Calculated properties

Cs2Ag3 in P-3m1 was studied in DFT-PBEsol, where its magnetic moment equals 0.00 μB/atom.

Within DFT (r2SCAN), HoS2 in P4/nmm (remark: 4f moments left out) is found to have a magnetic moment of 0.00 μB/atom.

Within DFT (r2SCAN), MnAg7 in Fm-3m is found to have a magnetic moment of 0.00 μB/atom.

Within DFT (r2SCAN), Mo4TcGeB2 in I4/mcm is found to have a magnetic moment of 0.00 μB/atom.

Within DFT (r2SCAN), CsPbH3 in R3m is found to have a magnetic moment of 0.00 μB/atom.

FeB2 in P6/mmm was studied in DFT (r2SCAN), where its magnetic moment equals 0.63 μB/atom.

ilmenite NiTiO3 in R-3 was studied in r2SCAN+U, where its magnetic moment equals 0.00 μB/atom. Experimentally, it has a saturation moment per atom of 0.446 μB (in a saturating field, 1.5 K, pulsed-field magnetisation).

AcFeO3 in Imma was studied in DFT (r2SCAN), where its magnetic moment equals 0.00 μB/atom.

Within DFT (r2SCAN), BaGeO3 in P6_3cm is found to have a magnetic moment of 0.00 μB/atom.

Within DFT (r2SCAN), B20 OsSi is found to have a magnetic moment of 0.00 μB/atom.

Within DFT (r2SCAN), SmOF in R-3m (remark: 4f moments left out) is found to have a magnetic moment of 0.00 μB/atom.

Mo2CS2 in R-3m was studied in r2SCAN+rVV10, where its magnetic moment equals 0.00 μB/atom.

YBO3 in R-3c was studied in DFT (r2SCAN), where its magnetic moment equals 0.00 μB/atom.

Within DFT (r2SCAN), Pr3Os4Al12 in P6_3/mmc (remark: 4f moments left out) is found to have a magnetic moment of 0.04 μB/atom.

Ni2FeS3 in P-62m was studied in DFT (r2SCAN), where its magnetic moment equals 0.00 μB/atom.

Within DFT (r2SCAN), Sr3LaTi4N8 in Cmm2 is found to have a magnetic moment of 0.00 μB/atom.

ScRhSn in P-62m was studied in DFT (r2SCAN), where its magnetic moment equals 0.00 μB/atom.

Within DFT (r2SCAN), NaTa3Ir3CuSn2Sb2 in R3m is found to have a magnetic moment of 0.00 μB/atom.

Within DFT (r2SCAN), SrAg2SiS4 in I-42m is found to have a magnetic moment of 0.00 μB/atom.

Within DFT (r2SCAN), AgGa3 in Pm-3m is found to have a magnetic moment of 0.00 μB/atom.

Within r2SCAN+rVV10, ordered Hg0.5Cd0.5Sb in P2_12_12_1 is found to have a magnetic moment of 0.00 μB/atom.

Within DFT (r2SCAN), K2NaAu2 in P42/mnm is found to have a magnetic moment of 0.00 μB/atom.

YTh3N5 in Cmcm was studied in DFT-PBEsol, where its magnetic moment equals 0.00 μB/atom.

Within hybrid DFT (HSE06), Cu4ZrSe4 in R3m is found to have a magnetic moment of 0.00 μB/atom.

Within HSEsol, NaCuSn2Te2Se in P6_3mc is found to have a magnetic moment of 0.00 μB/atom.

Within DFT (r2SCAN), LiAuSn in P63/mmc is found to have a magnetic moment of 0.00 μB/atom.

B6C in C2/m was studied in DFT (r2SCAN), where its magnetic moment equals 0.00 μB/atom.

Within r2SCAN+D4, NbSe2I2 in C2/m is found to have a magnetic moment of 0.00 μB/atom.

Within r2SCAN+rVV10, Cs14Rb4O7 in P-3 is found to have a magnetic moment of 0.00 μB/atom.

YBiO2Se in Cmcm was studied in DFT (r2SCAN), where its magnetic moment equals 0.00 μB/atom.

Nd7Cu8O16 in I4/mmm was studied in DFT (r2SCAN) (remark: 4f moments left out), where its magnetic moment equals 0.00 μB/atom.

Li2CuTaS4 in P-42m was studied in DFT (r2SCAN), where its magnetic moment equals 0.00 μB/atom.